Computed values

Al, -1.2% uniaxial strain along [111] / DFT-PBEsol / volume per atom: 16 Å^3/atom; vs lab value: unstrained Al (Fm-3m): volume 16.60 Å³/atom (diffraction)